Calculated properties

formula & space group & system & functional & remark & result & experimental value \\
\hline
Ag2HgSnTe4 & Pmn21 & - & r2SCAN+rVV10 & - & E$_{form}$ -0.14 eV/atom & - \\
LiMoIn$_{26}$P$_{26}$ & R3m & - & r2SCAN+rVV10 & - & crystallographic density D$_{x}$ 4.81 g/cm^3; decomposition energy (negative if stable) 87 meV atom⁻¹; cohesive energy E$_{c}$ 3.41 eV/atom & - \\
BaLaNiPaO6 & Pc & - & r2SCAN+U & - & volume 14.6 Å3/atom & - \\
Sc7SiS5 & Cmcm & - & DFT-r2SCAN & - & magnetic moment 0.00 μB per atom & - \\
Li$_{2}$Ba$_{2}$Mg$_{2}$Al$_{2}$GeSiN$_{8}$ & P$\bar{4}$ & - & an estimate of Ce³⁺'s light (r2SCAN+U ΔSCF and a learned potential's force constants) & - & estimated Stokes shift of the Ce³⁺ emission 0.15 eV; predicted full width at half maximum of each of the two Ce³⁺ emission sub-bands at 300 K 166 meV & - \\
Co2GaAl & Fm-3m & (331) surface & DFT-r2SCAN & - & work function Φ 4.68 eV & - \\
LuHf2Pt3Sn2Bi & I-4m2 & - & DFT-r2SCAN & - & crystallographic density D$_{x}$ 12.98 g/cm^3; decomposition energy (negative if stable) 13 meV atom⁻¹; cohesive energy E$_{c}$ 5.84 eV/atom & - \\
(0001)-oriented Mg$_{13}$Cu$_{15}$Be$_{5}$ surface & P3m1 & - & DFT-PBEsol & - & specific surface energy 0.87 J/m2 & - \\
ZnIn$_{6}$Al$_{2}$SnN$_{10}$ & P1 & - & DFT-r2SCAN & - & shear modulus 70 GPa; elastic modulus 183 GPa & - \\
Mg$_{3}$BeGa$_{8}$Te$_{16}$ & P$\bar{4}$ & - & DFT-HSE06 & - & theoretical E$_{g}$ 2.05 eV & - \\
(01$\bar{1}$8)-oriented CdZnTe$_{2}$ surface & R3m & - & r2SCAN+rVV10 & - & specific surface energy 0.38 J/m2 & - \\
VF4 & P21/c & start: r²SCAN & DFT (r2SCAN) & - & starting DFT (r2SCAN) gap for G0W0 1.54 eV & - \\
Lu$_{5}$GaTe$_{4}$ & C2/m & - & r2SCAN+rVV10 & - & E$_{form}$ -1.25 eV/atom & - \\
germanium(II) sulfide (GeS) & P2$_{1}$/m & - & r2SCAN+rVV10 & - & decomposition energy (negative if stable) 37 meV atom⁻¹ & - \\
Ba$_{3}$SrC$_{6}$ & P$\bar{1}$ & - & DFT-HSE06 & - & theoretical lowest direct bandgap 1.00 eV; theoretical band gap with SOC 0.99 eV & - \\
LiLaO$_{2}$ & P2$_{1}$/c & - & DFT-r2SCAN & - & surface energy weighted by Wulff facet area fractions 0.83 J/m2; dominant facet family's share of the equilibrium crystal shape (ECS) area 33 %; flatness of the Wulff polyhedron 1.02; elongation of the equilibrium crystal habit 1.07; equilibrium morphology sphericity 0.91; formation energy ΔE$_{f}$ for a 5 nm crystallite -2.945 eV/atom & - \\
Ni$_{2}$Ge$_{2}$P & P2$_{1}$/m & - & DFT-PBEsol & - & shear modulus 60 GPa; elastic modulus 157 GPa & - \\
GeSi & P$\bar{3}$m1 & - & DFT-r2SCAN & - & magnetic moment 0.00 μB per atom & - \\
NiAlO(AsO4) & Pnma & - & r2SCAN+U & - & crystallographic density D$_{x}$ 4.64 g/cm^3; decomposition energy (negative if stable) 26 meV atom⁻¹ & - \\
(001)-oriented Ti$_{2}$Fe$_{4}$SnSi surface & P4/mmm & - & DFT-r2SCAN & may be polar & specific surface energy 2.04 J/m2 & - \\
ikunolite (Bi$_{4}$S$_{3}$) & - & (0001)-oriented surface & DFT-r2SCAN & on the S side of (0001), O next to Bi, H to S & energy barrier for H$_{2}$O dissociation from the molecularly adsorbed state (r²SCAN) 1.06 eV; dissociative adsorption barrier of gas-phase H$_{2}$O (r2SCAN) 0.89 eV; r2SCAN dissociative adsorption energy of H$_{2}$O (adjacent fragments) 0.80 eV; r2SCAN transition-state energy for H$_{2}$O dissociation 0.89 eV & - \\
ditin trioxide (Sn$_{2}$O$_{3}$) & Iba2 & - & the study of doping limits (r2SCAN+rVV10, against HSE06's band edges) & - & p-type Fermi-level pinning energy above the valence-band maximum 0.16 eV; E$_{CBM}$ − E$_{pin}$ for n-type doping -0.37 eV; lower of the n-type and p-type doping limits -0.37 eV & - \\
orthorhombic SiS2 & Ibam & - & r2SCAN+rVV10 & - & volume 24.3 Å3/atom & volume 24.65 Å³/atom (diffraction) \\
CsRh$_{4}$Ge$_{2}$As & P4/nmm & - & DFT-r2SCAN & - & crystallographic density D$_{x}$ 7.52 g/cm^3; decomposition energy (negative if stable) 31 meV atom⁻¹; cohesive energy E$_{c}$ 4.66 eV/atom; DOS at the Fermi level 0.35 per eV per atom & - \\